DFT-PBEsol run on Hg2CuBS4 (I-4) finished: G_Hill = 29.66 GPa, Young's modulus (Voigt–Reuss–Hill average) = 79.65 GPa, elastic constant C11 = 115.4 GPa, elastic constant C12 = 73.70 GPa, elastic constant C13 = 71.12 GPa
DFT-r2SCAN run on BaAl2SiSe6 (P1) (remark: doubtful) finished: hole conductivity effective mass (directional harmonic mean) = 1.090 m₀
B1WC run on BiSbSTeSe (Cm), -1% biaxial strain in the (100) plane finished: computed smallest valence-to-conduction band gap at the same k-point = 0.740 eV
SevenNet-l3i5+D3(BJ) (machine-learned potential) run on ordered Zn0.5Hg0.5S (P3m1), in the ZnHgSe2 lattice finished: lowest optical phonon frequency at Γ (imaginary shown as negative) = 27.41 cm⁻¹
optB88-vdW run on AlLa3S (Pm-3m) finished: electronic DOS in a window of about ±0.2 eV centered on the Fermi energy = 0.676 states/eV per atom, G_Hill = 25.11 GPa, Young's modulus (Voigt–Reuss–Hill average) = 65.19 GPa, elastic constant C11 = 135.2 GPa, elastic constant C12 = 13.12 GPa, elastic constant C44 = 12.48 GPa
DFT (LDA) run on ordered MnAlSi0.25Ge0.75 (I4mm) (remark: doubtful: it includes the strain energy of another functional's geometry) finished: ΔH_mix relative to MnAlGe (P4/nmm) and MnAlSi (P4/nmm) = 4.213 meV per atom
DFT-r2SCAN run on Al3Ga3P2As4 (P3m1) finished: atomic volume = 22.0 Å³ per atom
DFT-HSE06 run on pyrochlore-type Sc2Si2O7, under 4 GPa (remark: without LO-TO splitting) finished: highest optical phonon frequency at Γ = 905 cm⁻¹
DFT-PBEsol run on ordered Mg0.2Zn0.8Se0.2Te0.8 (Imm2), -2.4% uniaxial strain parallel to [001] (remark: without LO-TO splitting) finished: highest optical phonon frequency at Γ = 300 cm⁻¹
DFT-r2SCAN run on Ag3Cs3P2 (R-3m) finished: hole conductivity effective mass (directional harmonic mean) = 1.098 m₀
DFT-r2SCAN run on ordered HgSe0.25S0.75 (Amm2) finished: mass density = 7.181 g/cm3, mean nearest-neighbour distance = 2.545 angstrom, cell parameter a = 4.257 angstrom, cell parameter along the b axis = 10.21 angstrom, unit-cell parameter c = 10.40 angstrom, mean S–neighbor distance (4 nearest neighbors) = 2.582 angstrom
DFT-PBEsol run on ordered RbMgP0.5Sb0.5 (P4mm) finished: Debye temperature ΘD from the average sound velocity = 231.8 K
MACE-MPA-0 (machine-learned potential) run on AlBNP (Pmc21) finished: atomic volume = 12.0 Å³ per atom
DFT-PBEsol run on ordered NaScSe0.5Te1.5 (C2) (remark: without LO-TO splitting) finished: highest optical phonon frequency at Γ = 281 cm⁻¹
optB88-vdW run on AgCuTi (P63/mmc) finished: atomic volume = 15.2 Å³ per atom
DFT-r2SCAN run on In5GaAs3Bi3 (P3m1), in the In5GaAs3Sb3 lattice finished: mean nearest-neighbour distance = 2.669 angstrom, mean bond length between the Bi site and its 4 nearest neighbours = 2.817 angstrom
BEEF-vdW run on FeB2 (R-3m) finished: E_form = -0.13 eV/atom
r2SCAN+D3(BJ)-ATM run on VMgN2 (R-3m) finished: electronic DOS in a window of about ±0.2 eV centered on the Fermi energy = 0.598 states/eV per atom, mean carrier speed at the Fermi energy = 2.926 10⁵ m/s
HSE06+BSE run on ordered KBa0.5Sr0.5I3 (R3), under biaxial strain of -0.5% in the (0001) plane finished: RI at 589 nm (incl. excitons) = 2.000
rMS-RPBEl run on Zn2Pb3S5 (R-3m) finished: average electron effective mass = 0.24 m₀
r2SCANh run on InGa2PAs2 (I-4m2) finished: computed smallest valence-to-conduction band gap at the same k-point = 1.383 eV
DFT-r2SCAN run on ZnBeSeTe (Pmm2), +1% uniaxial strain parallel to [001] finished: cell parameter a = 3.965 angstrom, cell parameter along the b axis = 3.997 angstrom, unit-cell parameter c = 5.741 angstrom, mass density = 5.128 g/cm3, mean nearest-neighbour distance = 2.388 angstrom, shortest bond length from Zn to its first coordination sphere = 2.467 angstrom
DFT-PBEsol run on Th2NAsO (P3m1), under biaxial strain of +0.5% in the (0001) plane finished: computed smallest valence-to-conduction band gap at the same k-point = 1.011 eV
DFT-HSE06 run on MoWTaTi (Pm) finished: computed VBM–CBM gap = 0.00 eV
DFT-r2SCAN run on AlK2H5 (P4/mmm) (remark: without LO-TO splitting) finished: highest optical phonon frequency at Γ = 1516 cm⁻¹
DFT-HSE06 run on Cu2LaMg (Fm-3m), under biaxial strain of +3.6% in the (111) plane finished: atomic volume = 21.6 Å³ per atom
DFT-HSE06 run on CrP (Cmcm) finished: E_form = 0.21 eV/atom; vs expt.: CrP (Pnma): formation enthalpy -124.2 kJ/mol (298.15 K, chemical vapour transport equilibria)
DFT-PBEsol run on ZnAg2SiS4 (Pmn21) finished: vt (polycrystal) = 2.225 km/s, Debye temperature ΘD from the average sound velocity = 274.1 K
DFT-r2SCAN run on InCs2Sb (Amm2) (remark: doubtful) finished: average electron effective mass = 0.52 m₀
DFT-PBEsol run on Ga3AlAsSb2P (Pm) finished: E_form = -0.23 eV/atom
DFT (LDA) run on Sn2Co (I4/mcm) finished: atomic volume = 17.2 Å³ per atom; vs expt.: volume 18.42 Å³/atom (diffraction)
DFT-PBEsol run on NaO3 (P21), uniaxial ε_[001] = +1%, ε⊥ = 0 finished: lowest optical phonon frequency at Γ (imaginary shown as negative) = 73.41 cm⁻¹